First-principles data

When tetragonal PbZrO2Se [P4/mmm] (at 7.5 GPa) is calculated with PW91, the mean atomic volume is 18.0 A^3/atom.
When cubic AlRe3 [Fm-3m] is calculated with PBEsol, the longitudinal wave speed c_L in a polycrystal is 5.198 km s⁻¹, the polycrystalline transverse sound velocity is 2.468 km s⁻¹ and the Debye characteristic temperature from elastic data is 340.6 K.
We ran PBE on hexagonal hafnium nitride (HfN) [P63/mmc] (at 5 GPa) (remark: doubtful) and found that its average Fermi velocity is 5.111 10⁵ m/s.
When a sheet of CdGeCl6 is calculated with HSE06@PBE, the calculated E_g (direct) is 4.054 eV.
We ran r2SCAN on trigonal Sn2CdSe3 [P-3m1] (remark: doubtful: it includes the strain energy of another functional's geometry) and found that its formation energy is -0.48 eV per atom.
When trigonal TiSiC2 [P3m1] (+2% biaxial strain in the (0001) plane) is calculated with MACE-MPA-0+D3(BJ) (machine-learned potential), the mean atomic volume is 11.9 A^3/atom.
When Ga8P3As5 [Amm2] is calculated with HSE06@PBE, the calculated E_g (direct) is 1.725 eV.
In the lab, SnO2 (rutile (cassiterite), P42/mnm) shows a highest zone-centre phonon of 773 cm⁻¹ (Raman). When anatase-type tin dioxide is calculated with PBEsol (remark: without LO-TO splitting), the highest optical phonon frequency at Γ is 722 cm⁻¹.
When rutile-type tungsten dioxide is calculated with PBEsol, the DOS within ~0.2 eV of E_F is 0.241 states/eV per atom, the G_H is 158.2 GPa, the Hill-averaged Young's modulus is 406.3 GPa, the elastic stiffness c11 is 457.4 GPa, the elastic stiffness c12 is 347.5 GPa and the elastic stiffness c13 is 168.8 GPa.
We ran SCAN on monoclinic Sc3In2Al3N8 [Cm] (+0.75% biaxial strain in the (010) plane) and found that its calculated E_gap is 2.27 eV.
Experiment gives CaGa2Al2 (I4/mmm) a volume of 20.16 Å³/atom (diffraction). We ran MACE-MPA-0 (machine-learned potential) on orthorhombic CaGa2Al2 [Imm2] and found that its mean atomic volume is 20.3 A^3/atom.
We ran PET-OMAD-S (machine-learned potential) on GaAl2As2Bi [P3m1] and found that its bulk modulus B is 54 GPa.
We ran HSEsol on tetragonal BaMnAsBi [I4/mmm] and found that its net magnetic moment μ is 0.00 μB per atom.
We ran MACE-MPA-0+D3(BJ) (machine-learned potential) on orthorhombic scandium tantalate (ScTaO4) [Cmc21] and found that its mean atomic volume is 12.8 A^3/atom.
When In3Ga3WO12 [R3] (-1% biaxial strain in the (0001) plane) is calculated with PBE, the mean atomic volume is 11.7 A^3/atom.
We ran r2SCAN+D3(BJ) on monoclinic WHf2MoS5Se3 [Pm] and found that its mean atomic volume is 20.9 A^3/atom.